| Crystal | Space group | Case | Theory | V/N [A^3/atom] | lab value |
|---|---|---|---|---|---|
| Ta$_4$CN$_3$ | Pm, No. 6 | - | LDA | 11.5 | - |
| Ba$_4$Po$_3$S | Pm-3m, No. 221 | - | PET-MAD-S 1.6 (machine-learned potential) | 42.9 | - |
| Sr8RuIr3 | Pm-3m | -1% uniaxial strain along [111] | HISS | 31.6 | - |
| RbCaH$_2$F | P4/mmm, No. 123 | - | PET-MAD-S 1.6 (machine-learned potential) | 18.1 | - |
| ZnCdTi4O10 | Amm2 | - | LDA | 13.3 | - |
| MgGe$_2$O$_5$ | Cmcm, No. 63 | - | rigid-ion Morse (force field) | 10.8 | - |
| Nb-Pt-Ga compound Nb$_6$PtGa | Pm-3, No. 200 | - | HSE06 | 17.1 | - |
| Ga$_6$Se$_5$S | P3m1, No. 156 | - | PET-OMAD-S+D3(BJ) (machine-learned potential) | 22.4 | - |
| Ac$_4$AsPH$_4$Br$_2$ | C2/m, No. 12 | - | LDA | 21.2 | - |
| LuScTe$_2$BrCl | Pmm2, No. 25 | +1.5% biaxial strain in the (001) plane | LDA | 29.7 | - |
| CrB-type NbB | - | +0.8% biaxial strain in the (001) plane | HSE06 | 11.4 | unstrained NbB (Cmcm): volume 11.39 Å³/atom (diffraction) |
| Cu$_2$GeS$_3$ | Imm2, No. 44 | -2.25% uniaxial strain along [010] | HSE06 | 18.5 | - |
| barium tantalum oxide (Ba$_2$TaO$_4$) | I4/mmm, No. 139 | at 4 GPa | r2SCAN+D3(BJ) | 15.4 | - |
| Nb-Ir compound NbIr$_3$ | Pm-3m, No. 221 | +2% uniaxial strain along [110] | OFR2 | 14.9 | unstrained NbIr3 (Pm-3m): volume 14.72 Å³/atom (diffraction) |
| Ca-Pd-Ni-Zn compound Ca$_2$PdNiZn | Imm2, No. 44 | - | HSE12s | 20.7 | - |
| Pd-Au-Ag-In compound PdAuAgIn | Pmmm, No. 47 | - | MS-B86bl | 17.2 | - |
| Tl$_2$MgGeS$_4$ | I-42m, No. 121 | - | PET-MAD-S 1.6 (machine-learned potential) | 24.6 | - |
| magnesium zinc telluride (MgZnTe$_2$) | Pmc2$_1$, No. 26 | - | CHGNet 0.3.0 (machine-learned potential) | 31.8 | - |
| TaNbPt4Al6 | I4/mmm | - | HISS | 15.1 | - |
| FrRbK2OI2 | I4mm | - | r2SCAN | 39.8 | - |
| LiZrRhPb | F-43m | - | PBEsol | 17.0 | - |
| Ti$_2$Mo$_2$CN | Imm2, No. 44 | - | MACE-MPA-0 (machine-learned potential) | 12.5 | - |
| beryllium cadmium zinc telluride (Be$_2$Cd$_2$ZnTe$_5$) | R3m, No. 160 | - | HSE06 | 28.7 | - |
| MgAsSe$_3$ | R-3, No. 148 | - | rVV10 | 25.6 | - |
| NiB | P63/mmc | - | PBEsol | 8.3 | NiB (Cmcm): volume 8.02 Å³/atom (diffraction) |
| strontium copper telluride (SrCu$_2$Te$_2$) | I4/mmm, No. 139 | +1.2% uniaxial strain along [100] | PET-MAD-S 1.6+D3(BJ) (machine-learned potential) | 23.9 | - |
| vanadium antimonide (VSb$_2$) | I4/mcm, No. 140 | - | r2SCAN+rVV10 | 19.8 | volume 20.18 Å³/atom (293 K, diffraction) |
| ZnSnO3 | R32 | - | PET-OMAD-S (machine-learned potential) | 11.4 | - |
| Sc$_2$SbS | R3m, No. 160 | - | mBEEF | 21.9 | - |
| Zr-Ni-Cu compound ZrNiCu$_4$ | F-43m, No. 216 | - | PBEsol | 12.8 | - |
| sodium bromide (NaBr$_3$) | P-1, No. 2 | - | HSE06 | 36.0 | - |
| rhodium aluminum sulfide (RhAl$_3$S$_6$) | R-3, No. 148 | -0.8% uniaxial strain along [0001] | r2SCAN | 17.4 | - |